crystal & symmetry & system & method & remark & result & measured \\
\hline
Al$_2$CuMo & P4/mmm & - & PBEsol+SOC & - & DOS within ~0.2 eV of E$_F$ 0.618 states/eV per atom; max. atomic spin moment m$_s$ 0.232 μ_B; maximum on-site orbital magnetic moment (absolute value) 0.008 μ_B & - \\
Li2Sn2BrCl5 & P1 & - & MACE-MPA-0 (machine-learned potential) & - & B$_0$ 8 GPa & - \\
ScSn$_2$ & Cmcm & - & PET-OMAD-S (machine-learned potential) & - & minimum optical phonon frequency ω$_{min}$ at the Γ point (imaginary modes negative) 56.84 cm^-1 & - \\
B8 MgTe & - & - & r2SCAN meta-GGA & - & formation energy per atom -1.00 eV atom⁻¹ & MgTe (wurtzite, P63mc): formation enthalpy -209.3 kJ/mol (298 K) \\
GdFClI & R3m & - & rVV10 & - & volume 25.5 A^3/atom & - \\
A15 AuV$_3$ & - & - & r2SCAN+SOC & - & volume 14.1 A^3/atom & AuV3 (Pm-3m): volume 15.57 Å³/atom (diffraction) \\
LaLuNb$_2$O$_8$ & I$\bar{4}$ & - & HSE06 hybrid DFT & - & crystallographic density D$_x$ 6.681 g/cm3; mean distance to the closest neighbouring atom 1.950 Å; unit cell dimension a 5.270 Å; unit cell dimension c 11.23 Å; average distance from La to its 8 nearest neighbors 2.469 Å; average distance from Lu to its 8 nearest neighbors 2.365 Å & - \\
V$_2$ZnZr$_3$ & P4/mmm & - & r2SCAN meta-GGA & not the ground state; doubtful & minimum optical phonon frequency ω$_{min}$ at the Γ point (imaginary modes negative) 81.26 cm^-1 & - \\
Ag$_2$GaY$_3$ & P4/mmm & - & HSE06 hybrid DFT & - & minimum optical phonon frequency ω$_{min}$ at the Γ point (imaginary modes negative) 67.99 cm^-1 & - \\
Al$_4$CuIr$_2$Pt & C222 & - & HSE06 hybrid DFT & - & volume 13.7 A^3/atom & - \\
stannite Cu$_2$SiTe$_4$Zn & - & biaxially strained by -1.2% in the (100) plane & HISS+SOC & - & calculated E$_{gap}$ 1.19 eV & unstrained Cu2SiTe4Zn (stannite, I-42m): band gap 1.47 eV (300 K, direct) \\
O$_2$TeY$_2$ & I4/mmm & pressure: 5 GPa & PET-MAD-S 1.6 (machine-learned potential) & - & average lattice thermal conductivity at 300 K 16.82 W/(m K); 300 K lattice thermal conductivity (LTC) transverse to the c axis 20.43 W/(m K); κ$_L$ along the c axis at 300 K 9.575 W/(m K); average κ$_L$ at 300 K (isotopically pure) 17.41 W/(m K) & - \\
BaO$_6$SSe & R3 & - & DFT-LDA & - & volume 20.1 A^3/atom & - \\
ordered Hg$_{0.4}$Zn$_{0.6}$S$_{0.8}$Se$_{0.2}$ & R3m & - & PET-OMAD-S (machine-learned potential) & - & modulus of rigidity (Hill average) 23.10 GPa; VRH-averaged elastic modulus E 61.90 GPa; elastic tensor component C$_{11}$ 92.47 GPa; elastic tensor component C$_{12}$ 49.89 GPa; elastic tensor component C$_{13}$ 43.97 GPa; elastic tensor component C$_{33}$ 123.4 GPa & - \\
WMo3S8 & P-6m2 & - & HSE06+D3(BJ) & - & formation energy per atom -1.06 eV atom⁻¹ & - \\
spinel Hf$_3$N$_4$ & - & - & r2SCAN meta-GGA & doubtful: two programs disagree under PBEsol & calculated E$_{gap}$ 1.31 eV & Hf3N4 (cubic (c-Hf3N4), I-43d): band gap 1.8 eV \\